Within PBEsol, HfTi₂VO₈ (P2) (biaxially strained by +1.6% in the (010) plane) is found to have a maximum first-shell Ti–neighbour separation r_max of 2.117 Å and a strain perpendicular to the (010) plane of -1.603 %.
Cr₂In (I4/mmm) (+5.4% [100]/[001] shear strain) was studied in LDA, where its density of states within about 0.2 eV of the Fermi energy equals 0.941 states/eV per atom, its Fermi velocity averaged over the Fermi surface equals 2.684 10⁵ m/s, its strain energy per atom equals 12.31 meV atom⁻¹ and its shear stress τ equals 5.272 GPa.
Within PET-OMat-S (machine-learned potential), KLi₂BN₂ (I4/mmm) is found to have a heat of formation of -0.8 eV per atom.
Ag₂ZnSiO₄ (P3̄m1) was studied in PBE+D3(BJ), where its calculated band gap E_g equals 0.0 eV.
CoNiIn₂ (P4/mmm) (biaxially strained by +1% in the (100) plane) was studied in LDA, where its magnetization M equals 0.1 μB/atom.
Within rVV10, ordered W₀.₇₅Mo₀.₂₅Se₂ (P6̄m2) (with the lattice vectors of W₃MoS₈) is found to have a nearest-neighbor distance averaged over all atoms of 2.532 Å and a ⟨d_NN⟩ (Se site, 3-fold coordination) of 2.532 Å.
rock-salt TiN was studied in r2SCAN, where its density of states within about 0.2 eV of the Fermi energy equals 0.408 states/eV per atom and its Fermi velocity averaged over the Fermi surface equals 7.279 10⁵ m/s.
Within EAM (force field), Fe2CoNi5 (P4/mmm) is found to have a lowest Γ-point phonon frequency excluding acoustic modes (imaginary reported as negative) of 112.3 cm-1.
Within LDA, NaTiSSe (Pmm2) is found to have a volume per atom of 25 Å³ per atom.
TiMoN2 (P-6m2) (+0.5% uniaxial strain along [0001]) was studied in PBE, where its a-axis lattice constant equals 2.878 Å, its lattice constant c equals 11.11 Å, its mass density equals 7.162 g/cm^3, its nearest-neighbor distance averaged over all atoms equals 2.156 Å, its min. N–1NN distance equals 2.132 Å and its maximum first-shell N–neighbour separation r_max equals 2.198 Å.
rhombohedral V₂O₃ (ISPIN = 1) was studied in r2SCAN (remark: doubtful), where its density of states within about 0.4 eV of the Fermi energy equals 0.954 states/eV per atom.
TiO₂-II (Pbcn) (biaxially strained by -1.5% in the (001) plane) was studied in PET-OMAD-S (machine-learned potential), where its strain energy per atom equals 5.276 meV atom⁻¹ and its mean in-plane stress (negative in compression) equals -5.756 GPa.
Mg2GeSiN4 (Pc) (+3.6% uniaxial strain along [100], other dimensions held) was studied in PBEsol (remark: doubtful), where its strain energy per atom equals 13.08 meV atom⁻¹.
Within r2SCAN, Pb₃Hg₂S₅ (C2/m) is found to have a mass density of 8.038 g/cm^3, a nearest-neighbor distance averaged over all atoms of 2.799 Å, an a-axis lattice constant of 13.45 Å, a b lattice parameter of 4.059 Å, a lattice constant c of 10.09 Å and a β (conventional cell) of 117.5 degrees.
ordered In₀.₅Al₀.₅P (P4̄m2) (biaxially strained by -1% in the (001) plane) was studied in rVV10, where its volume per atom equals 24 Å³ per atom.
Within PET-OMAD-S (machine-learned potential), SrTiO₃ (P6₃/mmc) (biaxially strained by +1.2% in the (0001) plane) is found to have a volume per atom of 12 Å³ per atom. Measurements on unstrained SrTiO3 (Pm-3m) find a volume of 11.91 Å³/atom (diffraction).
ordered W₀.₂₅Mo₀.₇₅S₂ (Pmm2) ((001) in-plane biaxial strain of +2.4%, no out-of-plane cell relaxation) was studied in PBE+D3(BJ) (remark: doubtful), where its average electron effective mass equals 0.77 m_0.
VFeS₂F₂ (Pmm2) (8 GPa) was studied in LDA (remark: doubtful), where its density of states within about 0.2 eV of the Fermi energy equals 0.503 states/eV per atom.
Within PET-OMAD-S (machine-learned potential), CuAsO₂ (Immm) (4 GPa) is found to have an enthalpy relative to the P3m1 phase of -131.4 meV atom⁻¹.
Within PBE+D3(BJ), InAlO3 (R32) (-2.25% biaxial strain in the (11-20) plane, other dimensions held) is found to have an average electron effective mass of 0.27 m_0.
Nb₃Ta₃PtAl (R3) (biaxially strained by +0.75% in the (0001) plane) was studied in PBEsol, where its volume per atom equals 17 Å³ per atom.
Within PBE, ordered Ta₀.₂₅Nb₀.₇₅As₀.₅P₀.₅ (Cm) (-0.8% [100] uniaxial strain) is found to have a volume per atom of 17 Å³ per atom.
Within MACE-MPA-0 (machine-learned potential), ZrSiTe (P4/nmm) is found to have a K_0 of 39 GPa. Experimentally, ZrSiTe (P4/nmm) has a bulk modulus of 40.9 GPa (single crystal, high-pressure single-crystal X-ray diffraction).
Within PET-OMat-S (machine-learned potential), Co₃PdNi₃ (R3) is found to have a heat of formation of 0.0 eV per atom.
Within HSE06@PBE, LiAsF₆ (R3̄) (biaxially strained by +2% in the (101̄0) plane) is found to have a calculated band gap E_g of 7.4 eV.
Sc2BiAlO6 (R3) was studied in PBE, where its heat of formation equals -2.7 eV per atom.
Be₂BiBr (P3m1) was studied in PBE+D3(BJ) (remark: without LO-TO splitting), where its highest Γ-point phonon frequency equals 484 cm-1.
SnTeO₄ (Cmmm) was studied in PBEsol, where its lowest Γ-point phonon frequency excluding acoustic modes (imaginary reported as negative) equals -54.21 cm-1.
Within LDA, PbTiO₄ (Cmmm) (biaxially strained by +1.2% in the (001) plane) is found to have a reciprocal of the direction-averaged inverse hole effective mass of 1.771 m_0, a strain energy per atom of 2.813 meV atom⁻¹ and a mean in-plane stress (negative in compression) of 3.462 GPa.
Within LDA, ZrNCl (R3̄m) is found to have a calculated band gap E_g of 1.7 eV. When it is measured, the band gap is 2.5 eV.
AgCuSnBi (P3m1) was studied in PBE, where its mass density equals 8.975 g/cm^3, its nearest-neighbor distance averaged over all atoms equals 2.741 Å, its a-axis lattice constant equals 4.402 Å, its lattice constant c equals 5.503 Å and its ⟨d_NN⟩ (Ag site, 8-fold coordination) equals 2.926 Å.
Within PBE, LuAg₂GaO₄ (P1̄) (ordered, space group P1̄) is found to have a mass density of 7.732 g/cm^3, a nearest-neighbor distance averaged over all atoms of 2.076 Å, an a-axis lattice constant of 6.462 Å, a b lattice parameter of 6.530 Å and a lattice constant c of 8.513 Å.